DFT results

Compound; Symmetry; System; Functional; Remark; Result; expt.
rock salt ScN; Fm-3m; (001) in-plane biaxial strain of +3.6%; PET-OMat-S+D3(BJ) (machine-learned potential); -; "energy difference ΔE with respect to the unstrained lattice 36.81 meV atom⁻¹; average in-plane stress (tensile positive) 13.39 GPa"; -
Bi1 N2 Th2; I4/mmm; -; PBEsol; -; "electronic density of states near the Fermi level (within about 0.2 eV) 0.168 states/eV per atom; Voigt–Reuss–Hill shear modulus 40.95 GPa; aggregate Young's modulus Y (VRH) 103.9 GPa; elastic modulus C11 163.5 GPa; elastic modulus C12 58.14 GPa; elastic modulus C13 42.06 GPa"; -
B5 Ga1 P6; P31m; -; PBEsol; -; hole effective mass m_h* harmonically averaged over directions 0.339 m_e; -
Ir1 Ru4 W1; Amm2; under uniaxial strain of -3.6% in the [100] direction; PET-OMat-S (machine-learned potential); -; atomic volume 14.1 Å^3/atom; -
Cd1 Ge1 O3; R-3c; (0001) in-plane biaxial strain of +2%; PBEsol; doubtful; total (electronic + ionic) dielectric constant 45.3; -
Ge1 O6 Si2; C222; (100) in-plane biaxial strain of +1.2%; PBEsol; doubtful; hole effective mass m_h* harmonically averaged over directions 2.761 m_e; -
Y2Mn2N3Cl3; P-6m2; -; PBE+U; -; magnetic moment per atom 0.77 μ_B/atom; -
Cd1 Pb1 S1 Se1; R3m; (10-10) in-plane biaxial strain of -1%; PBEsol; -; "energy difference ΔE with respect to the unstrained lattice 1.615 meV atom⁻¹; average in-plane stress (tensile positive) -0.993 GPa"; -
CsLiS; P63/mmc; -; PBE; -; atomic volume 28.3 Å^3/atom; -
Mn1 Si4 Zr2; Cmcm; -; PBE; -; ΔE_f -0.62 eV/atom; -
Sn3Si; P-4m2; +0.8% uniaxial strain along [110]; GFN1-xTB (tight binding); -; "energy difference ΔE with respect to the unstrained lattice 0.251 meV atom⁻¹; uniaxial stress (tension positive) 0.334 GPa"; -
trigonal Te; -; (0001) in-plane biaxial strain of +2.4%; PBE+D3; -; "energy difference ΔE with respect to the unstrained lattice 4.542 meV atom⁻¹; average in-plane stress (tensile positive) 0.869 GPa"; -
Hf1 O6 Pb2 Ti1; Fm-3m; -; PBE; -; bulk modulus B 170 GPa; -
Mn5CrO8; P1; -; PBE+U; -; ΔE_f -2.11 eV/atom; -
rutile VO2; P42/mnm; -2% biaxial strain in the (001) plane; MACE-MPA-0 (machine-learned potential); doubtful: it relaxed to a cell whose proportions differ from the given one's by over 8%; "energy difference ΔE with respect to the unstrained lattice 7.672 meV atom⁻¹; average in-plane stress (tensile positive) -6.179 GPa"; -
Hf1 O2; Pca21; +2.4% biaxial strain in (010), no Poisson relaxation; PBEsol; -; "average distance from each atom to its closest neighbor 2.063 Å; minimum first-shell coordination distance d_min of O 2.035 Å; longest O bond length in the first coordination shell 2.345 Å"; -
Se1 Te1 V1; -; atomically thin sheet; r²SCAN; -; electron affinity χ 4.98 eV; -
Mg3 S2 Se1; P31m; -; PBEsol; -; hole effective mass m_h* harmonically averaged over directions 0.661 m_e; -
Se1 Te1 Zr1; P-6m2; under uniaxial strain of -1% in the [11-20] direction; PBE+D3(BJ); -; "cell length a 3.753 Å; c 13.19 Å; density 6.194 g/cm3; average distance from each atom to its closest neighbor 2.794 Å; minimum first-shell coordination distance d_min of Se 2.722 Å; longest Se bond length in the first coordination shell 2.730 Å"; -
Zn2Ga3AlO8; R-3m; +1.5% biaxial strain in the (0001) plane, other dimensions held; PBEsol; -; effective mass of electrons 0.25 m_e; -
KRbInLiCl6; F-43m; -; PET-OMat-S (machine-learned potential); -; atomic volume 27.1 Å^3/atom; -
Cd1 Mn1 O2; C2/m; under uniaxial strain of +1.6% in the [100] direction; r²SCAN; -; magnetic moment per atom 0.00 μ_B/atom; -
Ba1 Bi2 Pb1; P4/mmm; -; PBEsol; without LO-TO splitting; ω_max(Γ) 117 cm⁻¹; -
C1 Ga2 S1; P3m1; (10-10) in-plane biaxial strain of +3.6%; PBEsol; doubtful; atomic volume 17.2 Å^3/atom; -
Mg1 Se4 Sn1 Zn1; C2/m; -; LDA; doubtful: the gap is so narrow that the bands may be crossed or inverted; calculated min. direct gap 0.171 eV; -
eta-Fe2C; -; ↑↓↑↓ spin stacking of (100) planes; PBE; -; "electronic density of states near the Fermi level (within about 0.2 eV) 1.155 states/eV per atom; largest atomic spin magnetic moment 1.287 μB"; -
cubic CsGeI3; -; -; r²SCAN+rVV10; doubtful: it includes the strain energy of another functional's geometry; ΔE_f -1.14 eV/atom; -
N6 Ta5; P63/mcm; -; PET-OMAD-S (machine-learned potential); -; atomic volume 10.9 Å^3/atom; volume = 10.92 Å³/atom (diffraction)
Ga2 Se1 Te1; R3m; (0001) in-plane biaxial strain of -0.75%; MACE-MPA-0+D3(BJ) (machine-learned potential); -; "energy difference ΔE with respect to the unstrained lattice 0.798 meV atom⁻¹; average in-plane stress (tensile positive) -0.638 GPa"; -
Ge4 Se1 Te3; C2/m; -; GLLB-SC; doubtful; effective mass of electrons 0.06 m_e; -
Cu2 Ga1 In1 O4; P-3m1; -; RPBE; -; bulk modulus B 116 GPa; -
La1 Nb1 O4; P-4m2; -; PW91; -; calculated bandgap energy 1.41 eV; La1 Nb1 O4 (monoclinic fergusonite, C2/c): band gap = 4.35 eV (powder, UV-vis diffuse reflectance)